PET-OMAD-S (machine-learned potential) predicts that tetragonal ordered KCl0.5I0.5 (P4/mmm, No. 123) has a volume of 37.4 Å³/atom.
PBEsol gives substitutional Hf on the Ti site (site 1 of 2) in monoclinic Ti3CN2 (C2/m, No. 12) (sublattice concentration 1/15) a lattice constant a of 5.207 Å, a lattice constant b of 9.048 Å, a lattice constant c of 3.012 Å, a mean distance from the doped site to its 6 nearest neighbours of 2.177 Å and a change in volume per atom of 1.787 %.
revPBE predicts that the (110) surface of tetragonal Ca3BN3 (P4/mmm, No. 123) (film thickness 5.1 Å) has an ionization potential of 2.40 eV.
r2SCAN gives monoclinic TaVO5 (P21/m, No. 11) a shortest distance between two atoms of 1.600 Å.
PBEsol predicts that the (11-20) surface of HfMoN2 (P-6m2) (9.1 Å film) has a computed band gap of 0.00 eV.
PBE gives tetragonal Ba4Hf2ZrPbO12 (I4/mmm, No. 139) a volume of 15.3 Å³/atom.
LDA predicts that tetragonal V2CN (P4/mmm, No. 123) has a density of states within about 0.2 eV of the Fermi level of 0.608 states/eV per atom and a mean Fermi velocity of 4.897 10⁵ m/s.
PBEsol predicts that tetragonal Th4AsP3Te4 (I-42m, No. 121) (remark: doubtful: the cell and its end members may not have kept one structure) has an energy of mixing from ThAsTe and ThPTe in the P4/nmm structure of 3.021 meV/atom.
PET-OMat-S+D3(BJ) (machine-learned potential) gives TaNbBr5Cl3 (P1) a formation energy of -1.31 eV/atom.
PBEsol gives the (100) surface of monoclinic CoGe (film thickness 5.7 Å) a mean distance to the nearest neighbour of 2.334 Å, a distance between the film's outermost nuclei of 4.335 Å and a shortest distance between two atoms of 2.278 Å.
PBE gives the (001) surface of cubic PdSe2 (Pa-3, No. 205) (film thickness 9.3 Å) (remark: doubtful) a density of states within about 0.2 eV of the Fermi level of 0.460 states/eV per atom.
EAM (force field) gives rhombohedral WMo6 (R-3, No. 148) a bulk modulus of 277 GPa.
PBE predicts that monoclinic GeC3Si4O16 (C2, No. 5) (remark: doubtful) has a hole mass (harmonic mean over directions) of 5.977 m_e.
PBE predicts that LiCo3Fe3Si4 (R3m) has a volume of 11.6 Å³/atom.
LDA+SOC gives monoclinic ordered Hf0.5Zr0.5SeTe (P2/m, No. 10) a density of states within about 0.2 eV of the Fermi level of 0.203 states/eV per atom.
MACE-MPA-0 (machine-learned potential) predicts that monoclinic YTaO4 (P21, No. 4) has a volume of 12.3 Å³/atom. Experiment gives YTaO4 (P2/c) a volume of 12.22 Å³/atom (diffraction).